DFT results

rVV10 gives Lu5Sn3 in P63/mcm a heat of formation of -0.59 eV/atom.
MS2 predicts that α-PdSn2 has a heat of formation of -0.42 eV/atom. Experimentally, it has a formation enthalpy of -150 kJ/mol, or -0.518 eV per atom (at 300 K, by direct drop calorimetry).
PBE0 gives chalcopyrite AgAlSe2 in I-42d a heat of formation of -0.78 eV/atom.
optB86b-vdW predicts that tetragonal As2 Zn3 in P4_2/nmc has a heat of formation of -0.12 eV/atom. In experiments on it, the formation enthalpy is -136 kJ/mol, or -0.282 eV/atom.
optB86b-vdW predicts that C14 HfAl2 in P63/mmc has a heat of formation of -0.44 eV/atom.
PBE0 predicts that B1 PbS has a heat of formation of -0.58 eV/atom. Experiment gives it a formation enthalpy of -100.4 kJ/mol (298 K).
PET-OMATPES (a learned potential that was trained on r2SCAN), at its own relaxed structure and not DFT's predicts that NbMn2 Laves phase has a heat of formation of -0.07 eV/atom. As measured, NbMn2 (P63/mmc) has a formation enthalpy of -45.04 kJ/mol (C14 Laves, MgZn2-type, 298 K, drop isoperibolic calorimetry in Ni bath).
r²SCAN predicts that Zn2MoO4(SeO3) in P21 has a heat of formation of -1.62 eV/atom.
GGA-PBE predicts that monoclinic Ce1 Na1 P2 Se6 in P2_1/c has a heat of formation of -0.76 eV/atom.
rev-vdW-DF2 gives monoclinic Mo2 S3 in P2_1/m a heat of formation of -0.80 eV/atom. Experimentally, it has a formation enthalpy of -387 kJ/mol (298 K).
RPBE gives bismoclite (BiOCl) (remark: it relaxed far from the starting structure) a heat of formation of -1.14 eV/atom. Experiment gives it a formation enthalpy of -365.3 kJ/mol (E0_1 type, 298 K).
r²SCAN predicts that α-Li3BO3 has a heat of formation of -2.42 eV/atom.
GGA-PBEsol gives cotunnite-type SrH2 in Pnma a heat of formation of -0.60 eV/atom. When SrH2 (Pnma) is measured, the formation enthalpy is -0.611 eV/atom (distorted PbCl2 type).
GGA-PBE gives α-Ta5Si3 in I4/mcm a heat of formation of -0.62 eV/atom. As measured, it has a formation enthalpy of -76 kcal/mol (298 K).
r2SCAN, corrected for spin-orbit coupling predicts that livingstonite (HgSb4S8) has a heat of formation of -0.27 eV/atom.
r²SCAN predicts that sillenite Bi12TiO20 has a heat of formation of -1.49 eV/atom.
rev-vdW-DF2 predicts that monoclinic Cl1 In1 S4 Sb2 in C2/m has a heat of formation of -0.55 eV/atom.
rVV10 predicts that orthorhombic Ag1 Cs2 S4 V1 in Fddd has a heat of formation of -1.05 eV/atom.
vdW-DF2 predicts that antifluorite Na2Se has a heat of formation of -1.22 eV/atom. In experiments on Na2Se (Fm-3m), the formation enthalpy is -343 kJ/mol (reaction calorimetry in liquid ammonia).
HSE gives B2 ScRh in Pm-3m a heat of formation of -1.24 eV/atom. When ScRh (Pm-3m) is measured, the formation enthalpy is -189 kJ/mol (powder, direct synthesis calorimetry).
B3LYP predicts that full-Heusler Ru2TiSi has a heat of formation of -1.04 eV/atom.
GGA-PBEsol predicts that monoclinic Na1 Sb1 in P2_1/c has a heat of formation of -0.32 eV/atom. Experimentally, it has a formation enthalpy of -62.75 kJ/mol (298.15 K, National Bureau of Standards selected value).
r²SCAN predicts that tetragonal Ag2 Y1 in I4/mmm has a heat of formation of -0.32 eV/atom. Measurements on it find a formation enthalpy of -79.8 kJ/mol (high-temperature direct synthesis calorimetry).
HSE06+D3 gives CuSO4·5H2O in P-1 a heat of formation of -1.14 eV/atom. In the lab, it shows a formation enthalpy of -2279.6 kJ/mol for CuSO4(H2O)5, or -1.1251 eV/atom (chalcanthite, 298.15 K).
GGA-PBEsol predicts that CdI2-type GeI2 has a heat of formation of -0.33 eV/atom. Experimentally, it has a formation enthalpy of -77.83 kJ/mol (powder, 298 K, solution calorimetry).
RPBE predicts that cubic Laves phase LaRh2 has a heat of formation of -0.67 eV/atom.
vdW-DF2 predicts that orthorhombic B3 Cs1 Ge1 O7 in Pna2_1 has a heat of formation of -2.39 eV/atom.
HSE predicts that orthorhombic O4 Se1 Tl2 in Pnma (remark: it relaxed far from the starting structure) has a heat of formation of -0.82 eV/atom. When it is measured, the formation enthalpy is -151 kcal/mol, or -0.935 eV/atom (298 K).
GGA-PBE gives tetragonal CsO2 a heat of formation of -0.87 eV/atom. In experiments on it, the formation enthalpy is -286.2 kJ/mol, or -0.9888 eV/atom (single crystal, 298 K).
BLYP predicts that monoclinic O5 Sb2 in C2/c has a heat of formation of -1.10 eV/atom. In experiments on O5 Sb2 (C2/c), the formation enthalpy is -1007.5 kJ/mol.
SCAN predicts that hexagonal B21 W5 in P6_3/m has a heat of formation of -0.18 eV/atom.
GGA-PBEsol gives CrB-type NbB in Cmcm a heat of formation of -0.84 eV/atom.